Simulation summary

Sr2MgWO6 in I4/m by HSE -> calculated least direct gap 4.50 eV, calculated band gap with spin-orbit coupling 4.46 eV; vs experiment: optical gap 3.6 eV (onset of absorption, approximate), band gap 3.6 eV (powder, diffuse reflectance)
Ga2Ru2Ti in I4/mmm by r²SCAN -> density 9.18 g/cm³, energy above competing phases 5 meV/atom, cohesive energy 5.20 eV/atom, states at Fermi level 0.02 per eV per atom